Simulation summary

## trigonal CoAs2O6 [P-31m, trigonal]
optPBE-vdW results
elastic constant C44: 51.56 GPa
largest spin moment on one atom: 2.629 μB
Poisson's ratio (Hill average): 0.296
longitudinal speed of sound in a polycrystal: 6.689 km/s
transverse speed of sound in a polycrystal: 3.600 km/s
elastic Debye temperature: 549.6 K
expt.: ordered moment = 2.66 μB (for Co, low-temperature neutron powder diffraction)

## Sc4ZrN5 [I4/m], +1% biaxial strain in the (100) plane, other dimensions held
r²SCAN+SOC results
theoretical band gap: 0.00 eV

## D022 NbAl3 [I4/mmm], -1% biaxial strain in the (110) plane
PET-OMAD-S (machine-learned potential) results
energy relative to the unstrained cell: 2.819 meV/atom
mean in-plane stress, positive in tension: -3.018 GPa

## cubic scandium indium bromide (ScInBr6) [Fm-3m, cubic]
DFT-PBEsol results
volume: 36.9 Å³ per atom